Calculations on the calcium manganese sulfide Ca5MnS6 (C2/m, no. 12) with DFT (r2SCAN) yield a mean Ca on-site force constant of 94 N/m, a mean Mn on-site force constant of 38 N/m and a mean S on-site force constant of 94 N/m.

Calculations on the calcium tin molybdenum oxide Ca2SnMoO6 (P21/c, no. 14) with DFT (r2SCAN) yield an average frequency weighted by the Ca partial VDOS of 212 cm⁻¹, an average frequency weighted by the Sn partial VDOS of 214 cm⁻¹, an average frequency weighted by the Mo partial VDOS of 246 cm⁻¹ and an average frequency weighted by the O partial VDOS of 409 cm⁻¹.

Calculations on PdSnS (Pca21) (at 300 K) with DFT (r2SCAN) yield a lattice thermal conductivity of 12 W/(m·K), a κ_lat without phonon-isotope scattering of 12 W/(m·K), a lattice thermal conductivity including grain-boundary scattering (100 nm grains) of 5.4 W/(m·K), a lattice thermal diffusivity (D_lat) of 5.9 mm²/s, an isochoric volumetric heat capacity of 1.96 MJ/(m³ K) and a heat-capacity-weighted anharmonic linewidth-to-frequency ratio in percent of 0.58.

With DFT (r2SCAN), we obtain for Ag3AuS2 (R32) an average volume per atom of 23.8 Å^3/atom. As measured, Ag3AuS2 (P4132) has a volume of 19.13 Å³/atom (diffraction).

Calculations on corkite (PbFe3(PO4)(SO4)(OH)6) with r2SCAN+U yield a frequency of the highest phonon mode of 3554 cm⁻¹, a highest longitudinal-optic mode frequency at the Brillouin zone centre of 3552 cm⁻¹, an average phonon frequency ⟨ω⟩ of 721 cm⁻¹, a TD derived from the average phonon frequency of 1382 K, a maximum phonon gap width Δω_max of 2058 cm⁻¹ and a zero-point energy (ZPE) of 134.0 meV per atom.

Calculations on the calcium lanthanum aluminum oxide CaLaAl3O7 (P21, no. 4) with DFT (r2SCAN) yield an electron Fröhlich coupling constant of 2.78, a polaronic binding energy of a conduction electron of 166 meV, an electron polaron effective mass of 0.96 m₀, a Frohlich coupling strength for holes of 10.2 and a mean energy of the longitudinal polar phonons of 57 meV.

Calculations on electrons in beta-NaVO3 (Pnma) with HSE06 with spin–orbit coupling (remark: The electrons are so heavy that they may hop rather than move in bands, which the calculation assumes) yield a maximum PF/τ at 300 K of 19 ×10¹⁰ W/(m K² s), a maximum PF/τ at 600 K of 31 ×10¹⁰ W/(m K² s) and a maximum PF/τ at 900 K of 35 ×10¹⁰ W/(m K² s).

Calculations on VSn2 intermetallic (Fddd, no. 70) with DFT (r2SCAN) yield a nearest-neighbour spacing d(V–V) of 2.77 Å and a NN V–Sn separation of 2.81 Å.

With HSE06 with spin–orbit coupling, we obtain for the tantalum iridium silicide TaIrSi (Pnma, no. 62) an intrinsic thermopower at 300 K with a scattering rate proportional to the density of states of -9 μV K⁻¹, an intrinsic thermopower at 600 K with a scattering rate proportional to the density of states of -16 μV K⁻¹ and an intrinsic thermopower at 900 K with a scattering rate proportional to the density of states of -19 μV K⁻¹.

With r2SCAN+U, we obtain for Ruddlesden-Popper Sr3Fe2O6 (at a temperature of 300 K) a lattice thermal conductivity along the a axis within a single 100 nm grain of 4.4 W/(m·K), an intragrain lattice thermal conductivity along b for a grain size of 100 nm of 4.4 W/(m·K) and a c-axis lattice thermal conductivity of a single 100 nm grain of 2.8 W/(m·K).

Calculations on electrons as charge carriers in Cu2BeGeS4 (I-42m, no. 121) with r2SCAN with spin–orbit coupling (remark: The undoped crystal's own electrons and holes change the coefficient by 10 μV/K or more up to 10¹⁸ per cm³ at 600 K and up to 10¹⁹ at 900 K, and the second set's often at heavier doping and lower temperature too. Those values hang on the gap, and on giving electrons and holes the same relaxation time. r2SCAN usually makes a gap too narrow. HSE06 gives these bands a gap of 1.53 eV) yield a Seebeck coefficient (1e+18 cm⁻³ doping, 900 K) of -224 μV K⁻¹, a Seebeck coefficient (1e+19 cm⁻³ doping, 900 K) of -403 μV K⁻¹, a Seebeck coefficient (1e+20 cm⁻³ doping, 900 K) of -251 μV K⁻¹ and a Seebeck coefficient (1e+21 cm⁻³ doping, 900 K) of -102 μV K⁻¹.

With r2SCAN with spin–orbit coupling, we obtain for electrons as charge carriers in BeZnSi2P4 (I-4, no. 82) a Seebeck coefficient (1e+18 cm⁻³ doping, 300 K) of -509 μV K⁻¹, a Seebeck coefficient (1e+19 cm⁻³ doping, 300 K) of -313 μV K⁻¹, a Seebeck coefficient (1e+20 cm⁻³ doping, 300 K) of -134 μV K⁻¹ and a Seebeck coefficient (1e+21 cm⁻³ doping, 300 K) of -37 μV K⁻¹.